## V2Rh9Al (space group P4/mmm), Zn substituting for Al, 1 in 4
r2SCAN results
substitution energy E_sub: 1.38 eV

## Co3GaAl3 (space group No. 166), zinc substitutional on gallium, 1/4 substitution
HSE06 results
remark: doubtful: it includes the strain energy of another functional's geometry
substitution energy E_sub: 0.76 eV

## Pd6CuAl2 (space group Fmmm)
PET-OMAD-S (machine-learned potential) results
mean atomic volume: 13.9 A^3/atom

## La8SnSb3Te4 (space group No. 166), neutral antisite antimony on the tellurium sublattice (site 1 of 2), relative to the pure elements, supercell of 32 atoms
PBEsol results
ΔE_f: 0.71 eV

## tiemannite (HgSe), scandium substitutional on mercury, 1/16 substitution
r²SCAN+rVV10 results
calculated energy separation between the highest filled and lowest empty states: 0.000 eV

## MnFe3N4 (space group No. 121), neutral antisite iron on the manganese sublattice, supercell size: 32 atoms
PBEsol+DMFT results
long-time d-shell moment in the paramagnet (maximum over sites): 1.046 Bohr magnetons
max. d-shell μ_inst: 2.180 Bohr magnetons

## Zr4V2C3N3 (space group No. 156), nickel substitutional on vanadium (next to 3 C and 3 N), 1/6 substitution
r2SCAN results
electronic density of states near the Fermi level (within about 0.4 eV): 0.342 states/eV per atom

## YSi3 (space group No. 139), cobalt substitutional on silicon (site 2 of 2), 1/24 substitution
r²SCAN+SOC results
electronic density of states near the Fermi level (within about 0.4 eV): 0.342 states/eV per atom

## BaNi2Si (space group No. 166)
PBEsol results
remark: without LO-TO splitting
top zone-centre optical mode: 366 cm⁻¹

## La2TiIr4Ge3 (space group No. 115), neutral interstitial iridium, relative to the pure elements, supercell of 30 atoms
AM05 results
remark: doubtful: it includes the strain energy of another functional's geometry
ΔE_f: 1.89 eV

## epsilon-FeSi-type NiSi
optB88-vdW results
electronic density of states near the Fermi level (within about 0.4 eV): 0.356 states/eV per atom

## Ti3WCo2 (space group P4/mmm)
r2SCAN results
electronic density of states near the Fermi level (within about 0.4 eV): 0.882 states/eV per atom

## MgCdPt3Si (space group No. 160)
r2SCAN results
energy of mixing ΔE_mix (reference states: Mg2Pt3Si and Cd2Pt3Si, both in space group R-3m): -7.713 meV atom⁻¹

## SiC (space group P3m1)
DSH results
calculated max. energy gap near E_F: 2.881 eV
calculated energy separation between the highest filled and lowest empty states: 2.881 eV
observed: SiC (6H, P63mc): band gap 3.0 eV (UV-Vis-NIR transmission)

## Zr4TiIn3 (space group No. 139)
PBEsol results
remark: without LO-TO splitting
top zone-centre optical mode: 211 cm⁻¹

## Au4InSb (space group P2/c), neutral In-on-Au antisite (site 2 of 2), 24-atom cell
HSE06 results
electronic density of states near the Fermi level (within about 0.4 eV): 0.299 states/eV per atom

## fluorite-type PtSn2, gold substitutional on tin, 1/16 substitution
PBEsol results
electronic density of states near the Fermi level (within about 0.4 eV): 0.344 states/eV per atom

## Rh2Co3 (space group I4/mmm)
PBEsol results
cell parameter a: 2.599 angstrom
length of lattice vector c: 17.43 angstrom
calculated density: 10.80 g/cm^3
mean distance to the closest neighbouring atom: 2.487 angstrom
minimum interatomic distance: 2.430 angstrom

## Ta2AgAl3 (space group P63/mmc)
HSE06 results
calculated band gap E_g: 0.00 eV

## PtNi2Si4 (space group R-3m), (11-20) surface, 9.2 Å film
r2SCAN results
mean distance to the closest neighbouring atom: 2.284 angstrom
film thickness measured between the outermost atomic centers: 7.319 angstrom
minimum interatomic distance: 2.206 angstrom

## MgYAg (space group No. 189)
BEEF-vdW results
mean atomic volume: 24.0 A^3/atom
observed: volume 23.37 Å³/atom (diffraction)

## MnRh2Ga(1 1 0) slab (space group No. 225), 8.4 Å thick
PET-OMat-S (machine-learned potential) results
surface energy σ: 1.78 J m-2

## HfZrTa2Se8 (space group C2/m), sheet, 1 layer
r²SCAN+D3(BJ) results
ΔH_f: -1.11 eV atom⁻¹

## Rb2AgRhCl6 (space group No. 225)
MS-B86bl results
hole eff. mass (directional harmonic avg.): 2.821 m₀

## W(1 1 0) slab (space group No. 223), 8.0 Å thick
HSE06 results
electronic density of states near the Fermi level (within about 0.2 eV): 0.779 states/eV per atom

## Ba2Al4Si3Ge (space group No. 21), antimony substitutional on silicon (5-fold site), 1/9 substitution
r2SCAN results
electronic density of states near the Fermi level (within about 0.4 eV): 0.337 states/eV per atom

## GeSe2 (space group C2/m), P substituting for Se, 1 in 24
GW (G₀W₀@r²SCAN) results
calculated max. energy gap near E_F: 1.568 eV
calculated energy separation between the highest filled and lowest empty states: 1.568 eV
observed: undoped GeSe2 (amorphous): optical gap 2.2 eV (optical absorption)

## H3OBr, freestanding sheet
PBEsol results
remark: doubtful
electron affinity (EA): 2.33 eV

## In4Ga2Se5S (space group No. 156), neutral antisite sulfur on the selenium sublattice (site 2 of 5), relative to the pure elements, supercell of 36 atoms
LDA results
remark: doubtful: it includes the strain energy of another functional's geometry
ΔE_f: -0.29 eV

## Ta3B4 (space group No. 71)
MGGAC results
electronic density of states near the Fermi level (within about 0.4 eV): 0.261 states/eV per atom

## Sc3Ru2Al(1 1 0) slab (space group No. 123), 9.1 Å thick
r2SCAN results
mean distance to the closest neighbouring atom: 2.714 angstrom
film thickness measured between the outermost atomic centers: 7.090 angstrom
minimum interatomic distance: 2.602 angstrom

## SnGe3 (space group No. 160), neutral interstitial tin, supercell size: 32 atoms
r2SCAN results
electronic density of states near the Fermi level (within about 0.4 eV): 0.146 states/eV per atom